DFT-r2SCAN predicts that V substituting for Ti (next to 4 C and 2 N) in Ti2CN (P4/mmm) (1 in 16) (remark: doubtful: it includes the strain energy of another functional's geometry) has a substitutional energy of 1.25 eV.
PBE+D3(BJ) predicts that a 2D sheet of ordered Zn0.25Cd0.75Se (I-42m) (5-layer slab) has a me* of 0.14 m₀.
SCAN predicts that a Sc dopant on a Zr site in C2NbZr (R-3m) (14.3% Sc-doped) has a D(E) averaged from about 0.4 eV below to about 0.4 eV above EF of 0.286 states/eV per atom.
DFT-PBEsol gives LiNa5 (P-3m1) a calculated band gap of 0.00 eV.
r2SCAN+rVV10 gives spinel CdSe4Y2 (remark: doubtful: it includes the strain energy of another functional's geometry) an E_form of -1.78 eV per atom.
DFT-PBE predicts that Be3SSe2TeZn (Cm) has a calculated band gap of 1.75 eV.
PET-OMat-S (machine-learned potential) predicts that O8TiV2W (Pm) has a cell volume per atom of 11.1 Å3/atom.
PBEsol+D3 predicts that the wurtzite cadmium(II) sulfide(11-20) surface (P6_3mc) (film thickness 4.1 Å) has an E_vac − E_VBM of 6.10 eV. Experimentally, CdS (P63mc) has an ionisation energy of 7.26 eV (photoemission).
DFT-PBEsol gives the cubic gallium(III) nitride(110) surface (film thickness 20.7 Å) an EA of 4.26 eV. Experimentally, GaN (wurtzite, P63mc) has an electron affinity of 4.1 eV (298 K).
DFT (LDA) gives the La3LuO6(010) surface (Cm) (film thickness 3.8 Å) an E_vac − E_VBM of 4.42 eV.
PET-MAD-S 1.6 (machine-learned potential) predicts that zinc tin diarsenide (P3m1) has an E_form of -0.21 eV per atom. Experiment gives ZnSnAs2 (I-42d) a formation enthalpy of -58.6 kJ/mol, or -0.152 eV/atom.
rev-vdW-DF2 gives a neutral Ca vacancy in BiCa6N2Si (Fm-3m) (40-atom supercell) a D(E) averaged from about 0.4 eV below to about 0.4 eV above EF of 0.616 states/eV per atom.